{"compound": "AgMnInS3", "space_group": "P1", "system": "-1% biaxial strain in the (001) plane", "method": "HSE06", "volume [Å³ per atom]": 23.7}
{"compound": "TiCd2Sn", "space_group": "No. 123", "method": "r²SCAN-L", "volume [Å³ per atom]": 20.3}
{"compound": "NbFeCoSi", "space_group": "No. 216", "method": "PBEsol", "volume [Å³ per atom]": 12.2}
{"compound": "In", "space_group": "No. 139", "system": "uniaxially strained by -1% along [001]", "method": "BLYP", "volume [Å³ per atom]": 31.7, "observed": "unstrained In (I4/mmm): volume = 26.02 Å³/atom (diffraction)"}
{"compound": "NbVMoO8", "space_group": "No. 8", "method": "MACE-MPA-0 (machine-learned potential)", "volume [Å³ per atom]": 14.3}
{"compound": "ZrTe2", "space_group": "No. 166", "system": "ε_biax = +1% in the (0001) plane", "method": "HSE06+D3(BJ)", "volume [Å³ per atom]": 29.5}
{"compound": "TiNbMoAl", "space_group": "No. 99", "method": "r2SCAN", "volume [Å³ per atom]": 16.4}
{"compound": "AlBAs2", "space_group": "Pmn21", "method": "r2SCAN", "volume [Å³ per atom]": 18.0}
{"compound": "VPdNi2Ge2", "space_group": "P4mm", "method": "PET-OMAD-S (machine-learned potential)", "volume [Å³ per atom]": 13.1}
{"compound": "AgHg2GaSe2S2", "space_group": "No. 42", "method": "optPBE-vdW", "volume [Å³ per atom]": 26.7}
{"compound": "CdMgSTe", "space_group": "No. 25", "system": "ε_biax = -2.25% in the (100) plane", "method": "LDA", "volume [Å³ per atom]": 27.4}
{"compound": "SrAuAg", "space_group": "No. 2", "method": "HSE06", "volume [Å³ per atom]": 25.6}
{"compound": "fluorite-type YH2", "method": "MACE-MPA-0 (machine-learned potential)", "volume [Å³ per atom]": 11.9, "observed": "volume = 12.02 Å³/atom (diffraction)"}
{"compound": "Ge3SnO8", "space_group": "No. 10", "method": "r2SCAN", "volume [Å³ per atom]": 10.0}
{"compound": "Ta3Li2", "space_group": "No. 139", "method": "r²SCAN+D3(BJ)", "volume [Å³ per atom]": 17.0}
{"compound": "Mg2HgZn2O5", "space_group": "R3m", "system": "at 6 GPa", "method": "r2SCAN", "volume [Å³ per atom]": 12.2}
{"compound": "Cu2HgCl2Br2", "space_group": "No. 5", "method": "GFN1-xTB (tight binding)", "volume [Å³ per atom]": 27.2}
{"compound": "HfTiNb8", "space_group": "No. 65", "method": "PBEsol", "volume [Å³ per atom]": 17.7}
{"compound": "Sr2LaFe3O9", "space_group": "No. 164", "method": "HSE06", "volume [Å³ per atom]": 11.5}
{"compound": "Mo3Cu", "space_group": "P2/m", "method": "r²SCAN+SOC", "volume [Å³ per atom]": 14.8}
{"compound": "Zr2TiSe4S2", "space_group": "No. 12", "method": "r²SCAN+D3(BJ)", "volume [Å³ per atom]": 23.5}
{"compound": "Pb3CdS2Se2", "space_group": "No. 160", "method": "HSE06", "volume [Å³ per atom]": 26.2}
{"compound": "B20 CoSi", "system": "uniaxially strained by +1.5% along [111]", "method": "PBEsol", "volume [Å³ per atom]": 10.6}
{"compound": "Al6As5N", "space_group": "No. 157", "method": "PET-OMAD-S (machine-learned potential)", "volume [Å³ per atom]": 20.1}